## Mg5S3SeTe [Imm2]
PBEsol results
volume: 25.2 Å³/atom

## Pb2ZrTiO6 [Cm]
HISS results
volume: 13.6 Å³/atom

## TlSnSe3 [P-31m, No. 162]
rVV10 results
volume: 29.6 Å³/atom

## Ag2O3 [Fdd2, No. 43], -1.5% uniaxial strain along [001]
vdW-DF2 results
volume: 13.9 Å³/atom
experiment: unstrained Ag2O3 (Fdd2): volume = 12.36 Å³/atom (diffraction)

## Ta2MoNi [P4/mmm, No. 123]
PBEsol results
volume: 15.2 Å³/atom

## MgPb3SnS5 [R3m, No. 160]
LDA results
volume: 22.9 Å³/atom

## Zr2SSeTe2 [P3m1], +1% uniaxial strain along [11-20]
rVV10 results
volume: 28.2 Å³/atom

## MgZnSi2Sb3P [P1, No. 1], -1.6% uniaxial strain along [001]
HSE06 results
volume: 26.1 Å³/atom

## PdNiIn2 [Fm-3m, No. 225]
r2SCAN results
volume: 16.4 Å³/atom

## BiAsTe2S [P2/m, No. 10]
PET-MAD-S 1.6+D3(BJ) (machine-learned potential) results
volume: 29.1 Å³/atom

## Ca2ZnSn [P4/mmm, No. 123]
LDA results
volume: 24.3 Å³/atom

## L21 ScPd2In
BEEF-vdW results
volume: 18.2 Å³/atom

## PtAg5 [P-62m, No. 189]
EAM (force field) results
volume: 16.3 Å³/atom

## Sr3PbS4 [Pm-3m, No. 221]
r2SCAN results
volume: 27.4 Å³/atom

## Ta2W2Nb [I4mm]
PET-OMAD-S (machine-learned potential) results
volume: 16.8 Å³/atom

## TiMo2Ga [P4/mmm, No. 123]
r2SCAN+SOC results
volume: 15.3 Å³/atom

## Ba2Mg2Al5Ga [C222, No. 21]
PBEsol results
remark: doubtful: it relaxed to a cell whose proportions differ from the given one's by over 8%
volume: 24.2 Å³/atom

## Ti2TaV3C4 [C2]
r2SCAN+SOC results
volume: 11.5 Å³/atom

## Al5PAsSb3 [Imm2], at 3 GPa
r2SCAN+D3(BJ) results
volume: 24.7 Å³/atom

## BaTaNO2 [P4mm]
r2SCAN results
volume: 14.3 Å³/atom

## Ga6P3SbAs2 [Cm, No. 8]
LDA results
volume: 21.8 Å³/atom

## LaRhSn3 [I4mm, No. 107]
vdW-DF-cx results
volume: 25.0 Å³/atom

## Ba2CaS3 [P-3m1]
r2SCAN results
volume: 29.6 Å³/atom

## MgSnO3 [Pnma, No. 62]
HSE06 results
volume: 10.9 Å³/atom